eta-Hf3N2 (R-3m), +1% biaxial strain in the (0001) plane by r²SCAN => atomic volume 14.0 Å³/atom
orthorhombic MoO3 (Pnna, no. 52) by PET-OMAD-S (machine-learned potential) => atomic volume 13.7 Å³/atom [measured: MoO3 (Pnma): volume = 12.69 Å³/atom (diffraction)]
cubic Li4ZnCd3As4 (P-43m, no. 215), at 4 GPa by MACE-MPA-0 (machine-learned potential) => atomic volume 19.1 Å³/atom
TaNb3VN5 (R3m), at 2 GPa by r²SCAN => atomic volume 10.3 Å³/atom
trigonal ordered Mg0.5Zn0.5O (P3m1, no. 156), -2% biaxial strain in the (10-10) plane by r²SCAN => atomic volume 9.3 Å³/atom
trigonal ZrWN2 (P-3m1, no. 164) by MACE-MPA-0 (machine-learned potential) => atomic volume 11.2 Å³/atom
orthorhombic Ca2OCl2 (Cmmm, no. 65) by GGA-PBEsol => atomic volume 20.2 Å³/atom
hexagonal ZrPt6Si6 (P6/mmm, no. 191), at 10 GPa by CHGNet 0.3.0 (machine-learned potential) => atomic volume 15.0 Å³/atom
tetragonal CaMgNCl (I-4m2, no. 119) by r²SCAN => atomic volume 17.1 Å³/atom
rhombohedral GeSb2S4 (R3m, no. 160) by rVV10 => atomic volume 24.3 Å³/atom
Sn3Si (P3m1) by SevenNet-l3i5 (machine-learned potential) => atomic volume 31.9 Å³/atom
tetragonal AgAlTe2 (P4/mmm, no. 123), at 1 GPa by GGA-PBE => atomic volume 24.6 Å³/atom [measured: AgAlTe2 (I-42d) at ambient pressure: volume = 29.31 Å³/atom (diffraction)]
hexagonal WSe3 (P6/mmm, no. 191), at 8 GPa by SCAN => atomic volume 28.6 Å³/atom
orthorhombic Si4C3Ge (Amm2, no. 38), -1% uniaxial strain along [001] by GGA-PBEsol => atomic volume 12.5 Å³/atom
rhombohedral Zr4WSi5 (R-3m, no. 166), at 4 GPa by GGA-PBEsol => atomic volume 17.7 Å³/atom
rhombohedral MgAu2PbSn2 (R3m, no. 160) by GGA-PBEsol => atomic volume 24.3 Å³/atom
hexagonal Tb2Ni7Si3 (P6/mmm, no. 191) by GGA-PBE => atomic volume 13.9 Å³/atom
tetragonal TiVO4 (I-4m2, no. 119), +2.4% biaxial strain in the (001) plane by GGA-PBE => atomic volume 11.5 Å³/atom
ilmenite (TiFeO3) by GGA-PBE => atomic volume 10.5 Å³/atom [measured: volume = 10.53 Å³/atom (diffraction)]
monoclinic HfTi7Si7Ge (Pm, no. 6), at 4.5 GPa by GGA-PBE => atomic volume 15.0 Å³/atom
tetragonal NaAgSe (P4/nmm, no. 129), +0.75% biaxial strain in the (001) plane by r²SCAN => atomic volume 21.8 Å³/atom
Al4NAs3 (Cmmm) by PET-OMAD-S (machine-learned potential) => atomic volume 15.7 Å³/atom
IrPdGe (P4/nmm) by GGA-PBE => atomic volume 16.1 Å³/atom
rhombohedral ordered SnSe0.5Te0.5 (R-3m, no. 166) by GGA-PBE => atomic volume 30.2 Å³/atom
orthorhombic SrInGe (Pnma, no. 62) by PBE+D3(BJ) => atomic volume 26.7 Å³/atom
α-NaMnO2 (C2/m) by GGA-PBE (remark: not the ground state) => atomic volume 11.4 Å³/atom [measured: volume = 10.70 Å³/atom (diffraction)]
rock-salt BP by PBE+D3(BJ) => atomic volume 9.7 Å³/atom [measured: BP (F-43m): volume = 11.68 Å³/atom (diffraction)]
rhombohedral CsIF2 (R-3m, no. 166) by SevenNet-0 (machine-learned potential) => atomic volume 28.1 Å³/atom
monoclinic RuO4 (C2/c, no. 15), at 6 GPa by r²SCAN+D3(BJ) => atomic volume 12.1 Å³/atom
hexagonal Pt2Si (P63/mmc, no. 194), at 6 GPa by r²SCAN => atomic volume 14.5 Å³/atom [measured: Pt2Si (I4/mmm) at ambient pressure: volume = 15.49 Å³/atom (diffraction)]
trigonal PbSi5Ge6 (P3m1, no. 156) by MACE-MPA-0 (machine-learned potential) => atomic volume 23.3 Å³/atom
monoclinic BaPdZnAs2 (C2/m, no. 12), +0.8% biaxial strain in the (001) plane by GGA-PBE => atomic volume 23.0 Å³/atom